First-principles data

| formula | symmetry | case | theory | remark | result | experiment |
|---|---|---|---|---|---|---|
| wurtzite InN | - | - | HSE06 | - | calculated Eg 0.38 eV | band gap 0.7 eV (approximate) |
| tetragonal Ti2IrCu | P4/mmm, tetragonal | - | PET-OMat-S (machine-learned potential) | - | lowest zone-center optical phonon frequency (negative if imaginary) 98.94 cm⁻¹ | - |
| InB2Sb3 | Imm2 | - | PET-MAD-S 1.6 (machine-learned potential) | without LO-TO splitting | ω_max(Γ) 542 cm⁻¹ | - |
| sulvanite (Cu3VS4) | - | - | PBEsol | - | ε(0) 7.9 | - |
| rhombohedral In2GaAlO6 | R3, rhombohedral | - | PBE | - | compression modulus 162 GPa | - |
| Pb2SeTe | P4/mmm | - | r2SCAN | - | calculated minimum direct band gap 0.428 eV | PbSe0.5Te0.5 (alloy, Fm-3m): band gap 0.3 eV (300 K, optical gap) |
| WMoS4 | P-3m1 | - | rev-vdW-DF2 | - | V/N 18.0 Å^3/atom | - |
| tetragonal InNbS4 | I-4, tetragonal | - | PBEsol | - | theoretical density 3.562 g cm⁻³; average nearest-neighbor distance 2.311 Å; a-axis length 5.495 Å; unit cell dimension c 10.37 Å; average distance from the In site to its 4 nearest neighbors 2.474 Å | - |
| tetragonal PdCo2Pt3Ni2 | P4mm, tetragonal | - | PBEsol | - | density of states within about 0.2 eV of the Fermi energy 1.264 states/eV per atom; spin polarization P close to the Fermi level -60.83 %; highest spin magnetic moment among all atomic sites 1.912 μ_B | - |
| monoclinic AgBiPCl | Pm, monoclinic | at 1.5 gigapascals | PBEsol+D3(BJ) | - | calculated Eg 0.00 eV | - |
| cubic SrRuO3 | Pm-3m, cubic | - | PBEsol | - | spin polarization P close to the Fermi level 9.15 % | - |
| ZnN4H8Br2 | C2/m | -1% biaxial strain in the (001) plane | r2SCAN | - | calculated Eg 5.05 eV | - |